Simulation summary

Crystal; Space group; Case; Theory; Remark; Result; experiment
monoclinic As3Ga2In; Cm; -; PBEsol; -; ΔH_f -0.26 eV atom⁻¹; -
monoclinic Al3C4O4V3; Pm; -; HSEsol; -; highest spin magnetic moment among all atomic sites 1.286 μ_B; -
Cd4S3Se; Cm; -; PET-MAD-S 1.6+D3(BJ) (machine-learned potential); -; cell volume per atom 25.8 A^3/atom; -
SrLa; -; (11-20) film, about 12 Å thick, with Na for the outermost Sr; PBE+D4; -; mean density of states in a window of roughly ±0.2 eV centred on E_F 1.573 states/eV per atom; -
Si2CGe; P3m1; Bi substituting for Ge, 1 in 9; LDA; doubtful: it includes the strain energy of another functional's geometry; substitution energy E_sub 2.67 eV; -
hexagonal close-packed lanthanum metal (10-10) surface; -; 12.7 Å film; PET-OMat-S (machine-learned potential); -; specific surface energy 0.63 J/m²; -
cubic Cl6KRbTi; F-43m; -; PBEsol; -; a-axis length 9.782 Å; -
TiO; P-62m; (10-10) surface, 7.1 Å film; LDA; -; workfunction 3.80 eV; TiO (phase not stated): work function = 4.7 eV (photoemission spectroscopy)
CdI2-type hafnium(IV) selenide; -; -; PBE+D3(BJ); -; cell volume per atom 24.2 A^3/atom; -
cubic K3SbS4 (potassium tetrathioantimonate); I-43m; (001) facet, 11.5 Å film; PW91; -; VBM depth below vacuum 5.50 eV; -
CdZn4S5; R3m; (11-20) surface, 7.7 Å film; PBE; -; calculated minimum direct band gap 2.712 eV; CdZn4S5 (alloy, F-43m): band gap = 3.25 eV (film, 190 nm, optical absorption)
tetragonal CaHfO6SrZr; I-4; -; MACE-MPA-0 (machine-learned potential); -; ΔH_f -3.45 eV atom⁻¹; -